Computed values

HSE06 predicts that PbBa₂ (Fm3̄m) has a calculated E_g (direct) of 0.45 eV.

r2SCANh predicts that CaSr₅Ge₂H₄ (Amm2) has a calculated E_g (direct) of 1.03 eV, a density of 3.53 g/cc and an energy relative to competing phases of 59 meV per atom.

r2SCAN+U predicts that MnKPO₄ (R3̄) has a calculated E_g (direct) of 4.28 eV.

HSE06+D3 gives Pd₃KO₆ (C2/m) a calculated E_g (direct) of 2.10 eV, a density of 5.05 g/cc and an energy relative to competing phases of 69 meV per atom.

r²SCAN gives Pt₄BaSe₆ (C2/m) (no spin) a calculated E_g (direct) of 0.71 eV.

r2SCANh gives cotunnite-type ZrO₂ (Pnma) a calculated E_g (direct) of 4.30 eV, a density of 6.80 g/cc and an energy relative to competing phases of 91 meV per atom. In experiments on ZrO2 (monoclinic, P21/c), the smallest direct gap is 5.3 eV (electron energy loss spectroscopy). In experiments on ZrO2 (phase not stated), the density is 6.1 g/cm³ (ceramic, hot isostatically pressed).

r2SCANh gives CoIBr (I2₁2₁2₁) a calculated E_g (direct) of 3.12 eV and a density of 4.22 g/cc.

HSE06 predicts that CuAsSe (Cmc2₁) has a calculated E_g (direct) of 0.54 eV.

HSE06 gives TlOCN (Ima2) a calculated E_g (direct) of 3.46 eV.

r2SCAN+U gives MnCoY₂O₆ (P2₁/c) a calculated E_g (direct) of 2.11 eV.

HSEsol gives CsMgBi (P4/nmm) a calculated E_g (direct) of 1.20 eV and a density of 5.45 g/cc.

r2SCAN+U predicts that angelellite (Fe4O3(AsO4)2) (P-1) has a calculated E_g (direct) of 2.51 eV.